{"compound": "CaNa5P3Sr", "space_group": "I-4m2", "method": "PET-OMat-S+D3(BJ) (machine-learned potential)", "Hill-averaged shear modulus G_H [GPa]": 19.64, "VRH-averaged elastic modulus E [GPa]": 48.12, "single-crystal elastic constant C11 [GPa]": 55.43, "single-crystal elastic constant C12 [GPa]": 20.60, "single-crystal elastic constant C13 [GPa]": 15.63, "single-crystal elastic constant C33 [GPa]": 49.07}
{"compound": "CGe2Sn", "space_group": "R3m", "method": "MACE-MPA-0 (machine-learned potential)", "Hill-averaged shear modulus G_H [GPa]": 33.13, "VRH-averaged elastic modulus E [GPa]": 88.73, "single-crystal elastic constant C11 [GPa]": 141.4, "single-crystal elastic constant C12 [GPa]": 79.55, "single-crystal elastic constant C13 [GPa]": 56.52, "single-crystal elastic constant C33 [GPa]": 158.8}
{"compound": "Al3Co2Ni2", "space_group": "R-3m", "method": "MEAM (force field)", "Hill-averaged shear modulus G_H [GPa]": 60.57, "VRH-averaged elastic modulus E [GPa]": 159.9, "single-crystal elastic constant C11 [GPa]": 216.4, "single-crystal elastic constant C12 [GPa]": 90.00, "single-crystal elastic constant C13 [GPa]": 126.0, "single-crystal elastic constant C33 [GPa]": 220.7}
{"compound": "CSi5", "space_group": "P3m1", "method": "PET-MAD-S 1.6 (machine-learned potential)", "Hill-averaged shear modulus G_H [GPa]": 62.78, "VRH-averaged elastic modulus E [GPa]": 157.2, "single-crystal elastic constant C11 [GPa]": 173.1, "single-crystal elastic constant C12 [GPa]": 54.31, "single-crystal elastic constant C13 [GPa]": 62.95, "single-crystal elastic constant C33 [GPa]": 261.5}
{"compound": "AlLaO6Sc2", "space_group": "R3", "method": "MACE-MPA-0 (machine-learned potential)", "Hill-averaged shear modulus G_H [GPa]": 61.21, "VRH-averaged elastic modulus E [GPa]": 161.3, "single-crystal elastic constant C11 [GPa]": 268.9, "single-crystal elastic constant C12 [GPa]": 128.3, "single-crystal elastic constant C13 [GPa]": 87.01, "single-crystal elastic constant C33 [GPa]": 208.0}
{"compound": "AsClF2La2", "space_group": "P4mm", "method": "DFT-r2SCAN", "Hill-averaged shear modulus G_H [GPa]": 34.76, "VRH-averaged elastic modulus E [GPa]": 90.60, "single-crystal elastic constant C11 [GPa]": 132.5, "single-crystal elastic constant C12 [GPa]": 43.20, "single-crystal elastic constant C13 [GPa]": 57.58}
{"compound": "yttrium orthoaluminate (YAlO3)", "space_group": "Imma", "method": "SevenNet-0 (machine-learned potential)", "Hill-averaged shear modulus G_H [GPa]": 86.59, "VRH-averaged elastic modulus E [GPa]": 224.2, "Hill-averaged Poisson ratio": 0.295, "speed of sound (longitudinal, polycrystalline) [km s⁻¹]": 7.553, "polycrystalline shear wave velocity [km s⁻¹]": 4.075, "θ_D^el [K]": 619.7, "expt.": "YAlO3 (Pnma): longitudinal speed of sound 8.127 km/s (isotropic value from measured K); YAlO3 (perovskite structure, Pnma): transverse speed of sound 4.57 km/s (polycrystal)"}
{"compound": "ordered AlSb0.5As0.5", "space_group": "P-4m2", "method": "PET-OMAD-S (machine-learned potential)", "Hill-averaged shear modulus G_H [GPa]": 32.45, "VRH-averaged elastic modulus E [GPa]": 81.99, "single-crystal elastic constant C11 [GPa]": 107.0, "single-crystal elastic constant C12 [GPa]": 23.28, "single-crystal elastic constant C13 [GPa]": 43.16, "single-crystal elastic constant C33 [GPa]": 86.08}
{"compound": "CoIn2Li4Zn", "space_group": "R3m", "method": "MACE-MPA-0 (machine-learned potential)", "Hill-averaged shear modulus G_H [GPa]": 30.21, "VRH-averaged elastic modulus E [GPa]": 74.45, "single-crystal elastic constant C11 [GPa]": 98.01, "single-crystal elastic constant C12 [GPa]": 25.38, "single-crystal elastic constant C13 [GPa]": 15.82, "single-crystal elastic constant C33 [GPa]": 106.8}
{"compound": "ordered Hg0.5Zn0.5S", "space_group": "R3m", "method": "DFT-PBE", "Hill-averaged shear modulus G_H [GPa]": 21.39, "VRH-averaged elastic modulus E [GPa]": 57.11, "single-crystal elastic constant C11 [GPa]": 86.87, "single-crystal elastic constant C12 [GPa]": 40.24, "single-crystal elastic constant C13 [GPa]": 39.90}
{"compound": "Al2GaInSb4", "space_group": "P-4m2", "method": "MACE-MPA-0+D3(BJ) (machine-learned potential)", "Hill-averaged shear modulus G_H [GPa]": 23.13, "VRH-averaged elastic modulus E [GPa]": 60.83, "single-crystal elastic constant C11 [GPa]": 92.89, "single-crystal elastic constant C12 [GPa]": 25.67, "single-crystal elastic constant C13 [GPa]": 45.47, "single-crystal elastic constant C33 [GPa]": 74.23}
{"compound": "Ba2PbTiO6", "space_group": "P4mm", "method": "DFT-r2SCAN", "Hill-averaged shear modulus G_H [GPa]": 77.80, "VRH-averaged elastic modulus E [GPa]": 193.6, "single-crystal elastic constant C11 [GPa]": 266.2, "single-crystal elastic constant C12 [GPa]": 82.74, "single-crystal elastic constant C13 [GPa]": 75.33}
{"compound": "GaAlAs2", "space_group": "P3m1", "method": "DFT-PBEsol", "Hill-averaged shear modulus G_H [GPa]": 40.03, "VRH-averaged elastic modulus E [GPa]": 101.0, "single-crystal elastic constant C11 [GPa]": 129.8, "single-crystal elastic constant C12 [GPa]": 47.54, "single-crystal elastic constant C13 [GPa]": 32.80}
{"compound": "AlAs2In2Sb", "space_group": "I-4m2", "method": "DFT-PBE", "remark": "doubtful", "Hill-averaged shear modulus G_H [GPa]": 24.31, "VRH-averaged elastic modulus E [GPa]": 62.56, "single-crystal elastic constant C11 [GPa]": 84.39, "single-crystal elastic constant C12 [GPa]": 26.99, "single-crystal elastic constant C13 [GPa]": 36.96, "single-crystal elastic constant C33 [GPa]": 69.46}
{"compound": "rutile stannic oxide", "space_group": "P42/mnm", "method": "DFT (LDA)", "Hill-averaged shear modulus G_H [GPa]": 91.61, "VRH-averaged elastic modulus E [GPa]": 239.6, "single-crystal elastic constant C11 [GPa]": 246.9, "single-crystal elastic constant C12 [GPa]": 180.2, "single-crystal elastic constant C13 [GPa]": 154.9, "expt.": "shear modulus 98 GPa (polycrystal, 293 K), Young's modulus 262 GPa (single crystal, Voigt-Reuss-Hill average of ultrasonic elastic constants), C11 261.7 GPa (single crystal), C12 177.2 GPa (cassiterite (rutile structure), 298 K), C13 155.5 GPa (single crystal)"}
{"compound": "CsCl-type RuZr", "method": "MACE-MPA-0 (machine-learned potential)", "Hill-averaged shear modulus G_H [GPa]": 73.69, "VRH-averaged elastic modulus E [GPa]": 195.9, "single-crystal elastic constant C11 [GPa]": 334.7, "single-crystal elastic constant C12 [GPa]": 118.9, "single-crystal elastic constant C44 [GPa]": 56.85, "Hill-averaged Poisson ratio": 0.329}
{"compound": "Ni2InAl3", "space_group": "Fmm2", "method": "MACE-MPA-0 (machine-learned potential)", "Hill-averaged shear modulus G_H [GPa]": 46.65, "VRH-averaged elastic modulus E [GPa]": 120.5}
{"compound": "cubic GeTe", "space_group": "Fm-3m", "method": "DFT-r2SCAN", "Hill-averaged shear modulus G_H [GPa]": 44.80, "VRH-averaged elastic modulus E [GPa]": 104.3, "single-crystal elastic constant C11 [GPa]": 160.2, "single-crystal elastic constant C12 [GPa]": -2.55, "single-crystal elastic constant C44 [GPa]": 29.34, "expt.": "GeTe (R3m): shear modulus 23.4 GPa (ultrasonic pulse-echo time of flight), Young's modulus 50.9 GPa (resonant ultrasound spectroscopy at room temperature)"}
{"compound": "germanium-IV", "method": "Tersoff (force field)", "Hill-averaged shear modulus G_H [GPa]": 37.67, "VRH-averaged elastic modulus E [GPa]": 96.25, "relative energy vs. the Cmcm polymorph [meV per atom]": 25.79, "Hill-averaged Poisson ratio": 0.278, "empirically predicted hardness H_V [GPa]": 5.688, "speed of sound (longitudinal, polycrystalline) [km s⁻¹]": 4.614, "expt.": "Ge (Fd-3m): Young's modulus 131.6 GPa (isotropic aggregate from single-crystal elastic data), microindentation hardness 7.644 GPa, longitudinal speed of sound 5400 m/s, or 5.4 km/s (low frequency); Ge (cubic, Fd-3m): Poisson's ratio 0.278; Ge (diamond, Fd-3m): shear modulus 56.6 GPa (isotropic polycrystal average)"}
{"compound": "Co3RuGeSi3", "space_group": "R3", "method": "MACE-MPA-0 (machine-learned potential)", "Hill-averaged shear modulus G_H [GPa]": 110.9, "VRH-averaged elastic modulus E [GPa]": 283.4, "single-crystal elastic constant C11 [GPa]": 351.1, "single-crystal elastic constant C12 [GPa]": 131.3, "single-crystal elastic constant C13 [GPa]": 140.5, "single-crystal elastic constant C33 [GPa]": 385.9}
{"compound": "GeN2Zr", "space_group": "R-3m", "method": "SevenNet-l3i5 (machine-learned potential)", "Hill-averaged shear modulus G_H [GPa]": 26.32, "VRH-averaged elastic modulus E [GPa]": 75.41, "single-crystal elastic constant C11 [GPa]": 319.5, "single-crystal elastic constant C12 [GPa]": 164.2, "single-crystal elastic constant C13 [GPa]": 142.8, "single-crystal elastic constant C33 [GPa]": 201.3}
{"compound": "L12 Pt3Zn", "method": "CHGNet 0.3.0 (machine-learned potential)", "Hill-averaged shear modulus G_H [GPa]": 28.75, "VRH-averaged elastic modulus E [GPa]": 82.47, "single-crystal elastic constant C11 [GPa]": 237.0, "single-crystal elastic constant C12 [GPa]": 194.5, "single-crystal elastic constant C44 [GPa]": 35.20, "Hill-averaged Poisson ratio": 0.434}
{"compound": "Cu2Ni2Rh", "space_group": "I4/mmm", "method": "PET-OMat-S (machine-learned potential)", "Hill-averaged shear modulus G_H [GPa]": 64.43, "VRH-averaged elastic modulus E [GPa]": 172.8, "single-crystal elastic constant C11 [GPa]": 273.2, "single-crystal elastic constant C12 [GPa]": 123.1, "single-crystal elastic constant C13 [GPa]": 159.9, "single-crystal elastic constant C33 [GPa]": 202.1}
{"compound": "As3Ga2In", "space_group": "I-4m2", "method": "DFT-PBEsol", "remark": "doubtful", "Hill-averaged shear modulus G_H [GPa]": 33.40, "VRH-averaged elastic modulus E [GPa]": 84.65, "single-crystal elastic constant C11 [GPa]": 110.0, "single-crystal elastic constant C12 [GPa]": 28.04, "single-crystal elastic constant C13 [GPa]": 44.10, "single-crystal elastic constant C33 [GPa]": 93.31}